First-principles data

Formula	Symmetry	Method	Result	experiment
LaCuO3	R-3c	SevenNet-0 (machine-learned potential)	volume 11.8 Å³ per atom	volume = 11.54 Å³/atom (diffraction)
Sr2CaMgCl8	Cmmm	HSE06	longest distance from Cl to its first shell of neighbours 2.916 Å	-